When strontium magnesium lead telluride (Sr2MgPbTe4) (P2/m) is calculated with GGA-PBEsol, the cell volume per atom is 33.0 A^3/atom.
We ran r2SCAN+rVV10 on thallous fluoride (TlF) (P4/nmm) (at 1.5 GPa) and found that its cell volume per atom is 19.3 A^3/atom. Experiment gives TlF (P4/nmm) at ambient pressure a volume of 21.91 Å³/atom (diffraction).
We ran GGA-PBEsol on In2Ga2PSb3 (P3m1) (-0.8% uniaxial strain along [0001]) and found that its cell volume per atom is 29.2 A^3/atom.
When Cl6 K1 Mg1 Sb1 (P312) is calculated with PET-MAD-S 1.6 (machine-learned potential), the cell volume per atom is 29.7 A^3/atom.
We ran vdW-DF on the Ba-Cu-Zn compound Ba2CuZn (R3m) and found that its cell volume per atom is 37.8 A^3/atom.
We ran BLYP on calcium gold platinum germanide (CaAuPtGe2) (I-4m2) and found that its cell volume per atom is 21.8 A^3/atom.
We ran PET-MAD-S 1.6 (machine-learned potential) on Mg2ZnO3 (I4/mmm) (at 8 GPa) and found that its cell volume per atom is 9.0 A^3/atom.
When lanthanum nickel silicide (LaNiSi) (I41md) is calculated with MACE-MPA-0 (machine-learned potential), the cell volume per atom is 20.5 A^3/atom.
When As3 B1 In4 P2 (R3m) is calculated with GGA-PBEsol, the cell volume per atom is 24.2 A^3/atom.
We ran r²SCAN on francium indium oxide (FrInO2) (I-42d) (+2% uniaxial strain along [100]) and found that its cell volume per atom is 22.0 A^3/atom.
When Al1 Ga3 N2 P2 (Cm) is calculated with HSE, the cell volume per atom is 15.2 A^3/atom.
When titanium niobium carbide (TiNbC2) (P-6m2) is calculated with HSE, the cell volume per atom is 12.4 A^3/atom.
We ran SevenNet-0 (machine-learned potential) on As1 In4 P3 (Cm) and found that its cell volume per atom is 27.0 A^3/atom.
We ran HSE06+D3(BJ) on SnPt2S4Se2 (P3m1) (-1.5% uniaxial strain along [1-100]) and found that its cell volume per atom is 19.3 A^3/atom.
We ran HSE on Ca3STe2 (I4/mmm) and found that its cell volume per atom is 29.5 A^3/atom.
When BeMg3SeTe3 (P3m1) is calculated with GGA-PBEsol, the cell volume per atom is 28.5 A^3/atom.
When C1 Ge3 (P-4m2) is calculated with r²SCAN, the cell volume per atom is 16.9 A^3/atom.
We ran TM on delta-Pd2Al3 (P-3m1) (at 3 GPa) and found that its cell volume per atom is 15.4 A^3/atom.
When As1 Ca1 Mg1 P1 Sr1 (Cmc21) (at 1.5 GPa) is calculated with MACE-MPA-0 (machine-learned potential), the cell volume per atom is 25.0 A^3/atom.
We ran HSE on Al2 B5 N6 P1 (R3m) (-1.5% biaxial strain in the (0001) plane) and found that its cell volume per atom is 7.7 A^3/atom.
When lutetium cobalt carbide (LuCoC2) (Amm2) is calculated with MACE-MPA-0 (machine-learned potential), the cell volume per atom is 11.5 A^3/atom.
When Rb2MgCl2Br2 (I4/mmm) is calculated with HISS, the cell volume per atom is 30.8 A^3/atom.
We ran GGA-PBEsol on Cu2 Ge1 Sc2 Sn1 (P3m1) and found that its cell volume per atom is 17.2 A^3/atom.
When cesium potassium hydride (CsK4H5) (C2/m) is calculated with DFT-LDA, the cell volume per atom is 21.4 A^3/atom.
When Cd4 Pb1 S3 Se2 (Imm2) is calculated with r²SCAN, the cell volume per atom is 28.6 A^3/atom.
When SrAg2Te2 (P-3m1) is calculated with SCAN, the cell volume per atom is 28.9 A^3/atom.
We ran PET-OMAD-S (machine-learned potential) on the Cu-Ag-Al compound Cu3Ag3Al2 (P-62m) and found that its cell volume per atom is 14.3 A^3/atom.
When the Mo-Ir compound MoIr3 (Pm-3m) is calculated with MS-B86bl, the cell volume per atom is 14.2 A^3/atom. Measurements on MoIr3 (P63/mmc) find a volume of 14.29 Å³/atom (diffraction).
We ran HSE on cesium potassium indium chloride (CsK2InCl6) (R-3) and found that its cell volume per atom is 35.2 A^3/atom.
We ran SevenNet-0 (machine-learned potential) on C1 Ca1 F1 Li1 O3 (P-6m2) and found that its cell volume per atom is 13.4 A^3/atom.
We ran optB88-vdW on sodium indium gallium sulfide (Na2InGaS4) (I-4) and found that its cell volume per atom is 25.1 A^3/atom.
When Cl1 F1 O6 Sc2 Te2 (Pm) is calculated with SevenNet-l3i5+D3(BJ) (machine-learned potential), the cell volume per atom is 16.8 A^3/atom.